First-principles data

Co<sub>2</sub>Ga<sub>2</sub>Ge in P-3m1, No. 164, (0001) plane strained biaxially by -2% / GGA-PBEsol / V/N: 13.0 Å^3/atom
Li<sub>2</sub>HgSiSSe<sub>3</sub> in P1, No. 1, P1-ordered, unlike-pair fraction 50% / r2SCAN meta-GGA / E<sub>form</sub>: -0.88 eV per atom
epsilon-Ti<sub>2</sub>N in P4<sub>2</sub>/mnm, No. 136, (100) plane strained biaxially by +2.4% / GFN1-xTB (tight binding) / total energy per atom referenced to zero strain: -80.17 meV per atom / average in-plane stress (tensile positive): 0.328 GPa
NbAu<sub>5</sub> in Cmmm, No. 65 / MS0 / density of states within about 0.2 eV of the Fermi energy: 0.761 states/eV per atom
MoCo<sub>2</sub>Ni in P4/mmm, No. 123 / GGA-PBEsol / V/N: 11.2 Å^3/atom
IrInS<sub>4</sub> in P2/m, No. 10 / PET-MAD-S 1.6 (machine-learned potential) / Hill shear modulus: 41.62 GPa / Hill-averaged Young's modulus: 101.2 GPa / polycrystalline Poisson's ratio ν (Hill average): 0.216 / polycrystalline longitudinal sound velocity: 4.330 km/s / shear sound speed (polycrystalline): 2.605 km/s / Debye temperature from elastic constants: 317.9 K
ordered In<sub>0.125</sub>Ga<sub>0.875</sub>Te<sub>0.375</sub>Se<sub>0.625</sub> in P3m1, No. 156, (0001) plane strained biaxially by +3% / PET-OMat-S+D3(BJ) (machine-learned potential) / V/N: 28.1 Å^3/atom
BaCuZnAl in R3m, No. 160 / r2SCAN meta-GGA / density of states within about 0.2 eV of the Fermi energy: 0.536 states/eV per atom / mean Fermi velocity ⟨v<sub>F</sub>⟩: 4.762 10⁵ m/s
CO2 in Pbcn / rVV10 / m<sub>e</sub>*: 0.71 m0
Ti<sub>4</sub>RuPd in P4/mmm, No. 123 / MACE-MPA-0 (machine-learned potential) / V/N: 15.6 Å^3/atom
ordered CdS<sub>0.125</sub>Se<sub>0.25</sub>Te<sub>0.625</sub> in Pmm2, No. 25 / HSE06 hybrid DFT / calculated energy gap: 1.19 eV
hexagonal FeGe / BEEF-vdW / magnetization M: 0.70 Bohr magnetons per atom [lab value: FeGe (B20, P213): saturation moment per atom = 0.5 μB (bulk, field-saturated helimagnet)]
Sc<sub>3</sub>Hf<sub>2</sub>NbIr<sub>6</sub> in Cmmm, No. 65 / r2SCAN meta-GGA / V/N: 16.8 Å^3/atom
CsK<sub>2</sub>TlCl<sub>4</sub> in P2/m, No. 10, (010) plane strained biaxially by +0.5% / r2SCAN meta-GGA / unit-cell edge length a: 7.957 angstrom / length of lattice vector b: 4.549 angstrom / unit cell dimension c: 8.083 angstrom / crystal density: 3.347 g cm⁻³ / mean nearest-neighbour distance: 3.192 angstrom / distance from potassium to the closest atom in its first coordination shell: 3.119 angstrom
Ti2SnPtTe8 in P2/m / rev-vdW-DF2 / V/N: 28.4 Å^3/atom
Zr<sub>4</sub>MnPdP<sub>2</sub> in Pm, No. 6 / PET-OMat-S (machine-learned potential) (remark: without LO-TO splitting) / top zone-centre optical mode: 348 1/cm
cubic TiS<sub>2</sub> in Fd-3m, No. 227, -2.4% uniaxial strain parallel to [001] / PET-MAD-S 1.6 (machine-learned potential) / total energy per atom referenced to zero strain: 2.494 meV per atom / uniaxial stress (+ tensile, − compressive): -1.618 GPa
MnSnPb in Ima2, No. 46 / GGA-PBEsol / V/N: 20.4 Å^3/atom
NaCaPbNbO<sub>6</sub> in F-43m, No. 216, cell parameters taken from NaSrPbNbO<sub>6</sub> / TPSS (remark: doubtful) / harmonic mean of the directional hole effective masses: 1.512 m0
IrGe in P6<sub>3</sub>mc, No. 186 / HSE06 hybrid DFT / lowest optical-branch frequency at the BZ center (negative for an imaginary mode): -31.37 1/cm
BaIrIn<sub>2</sub> in Cmcm, No. 63, at 2 gigapascals / GGA-PBEsol / V/N: 24.1 Å^3/atom [lab value: BaIrIn2 (Cmcm) at ambient pressure: volume = 25.71 Å³/atom (diffraction)]
Sb2AsTe in C2/m / HSE06 hybrid DFT / calculated energy gap: 0.00 eV
Ni<sub>7</sub>PtSn<sub>8</sub> in P-3m1, No. 164, -1.5% uniaxial strain parallel to [1-100] / r2SCAN meta-GGA / average transverse strain: 0.515 %
In<sub>5</sub>Te<sub>6</sub> in C2/m, No. 12 / r2SCAN-L / V/N: 31.4 Å^3/atom